Simulation summary

Zr4As3 (space group I-43d) by r2SCAN → cell volume per atom 19 Å³/atom
Ga5Al (space group P21/m, No. 11) by r2SCAN → cell volume per atom 18 Å³/atom
vaterite-type thulium orthoborate (space group C2/c, No. 15) by r2SCAN → cell volume per atom 10 Å³/atom; vs observed: TmBO3 (P63/mcm): volume = 10.88 Å³/atom (diffraction)
Y2RuRhAl (space group Imm2, No. 44) by r2SCAN → cell volume per atom 20 Å³/atom
NiH6I2 (space group C2/m, No. 12) by r²SCAN+rVV10 → cell volume per atom 18 Å³/atom
HfRh2Pt (space group P4/mmm) by r2SCAN → cell volume per atom 15 Å³/atom
Nb2MoSb (space group Ama2, No. 40) by r2SCAN → cell volume per atom 18 Å³/atom
Y2AuTe (space group Cmcm) by r²SCAN+rVV10 → cell volume per atom 26 Å³/atom
SrAg2Al (space group Pnma, No. 62) by r2SCAN → cell volume per atom 23 Å³/atom
BaIr2In9 (space group P6/mmm, No. 191) by r2SCAN → cell volume per atom 25 Å³/atom; vs observed: volume = 24.16 Å³/atom (293 K, diffraction)
La4B6O15 (space group C2/c) by r2SCAN → cell volume per atom 11 Å³/atom
C5H5AgClN3O3 (space group P21212) by r²SCAN+rVV10 → cell volume per atom 11 Å³/atom; vs observed: volume = 12.00 Å³/atom (298 K, diffraction)
Ca2NiZn3Ga4 (space group P-4m2) by r2SCAN → cell volume per atom 18 Å³/atom
SmCoGa5 (space group P4/mmm, No. 123) by r2SCAN → cell volume per atom 17 Å³/atom
Sr(N3)Cl (space group P21/m) by r2SCAN → cell volume per atom 17 Å³/atom
CdTeBr6 (space group C2/m, No. 12) by r²SCAN+rVV10 → cell volume per atom 31 Å³/atom
LaMg2Sb2 (space group Cmcm, No. 63) by r²SCAN+rVV10 → cell volume per atom 27 Å³/atom
SrLu2F8 (space group C2/m, No. 12) by r2SCAN → cell volume per atom 13 Å³/atom
NbFe2Pd6 (space group C2/m, No. 12) by r2SCAN → cell volume per atom 15 Å³/atom
BiGaTe2 (space group R-3m, No. 166) by r²SCAN+rVV10 → cell volume per atom 30 Å³/atom
Na3Ba2US6 (space group C2/m, No. 12) by r²SCAN+rVV10 → cell volume per atom 26 Å³/atom
C6H6ClNO2S (space group Cc, No. 9) by r²SCAN+rVV10 → cell volume per atom 11 Å³/atom; vs observed: volume = 11.77 Å³/atom (299 K, diffraction)
YSc4S4 (space group C2/m, No. 12) by r2SCAN → cell volume per atom 20 Å³/atom
PtCu2Zn6 (space group P-3m1) by r2SCAN → cell volume per atom 13 Å³/atom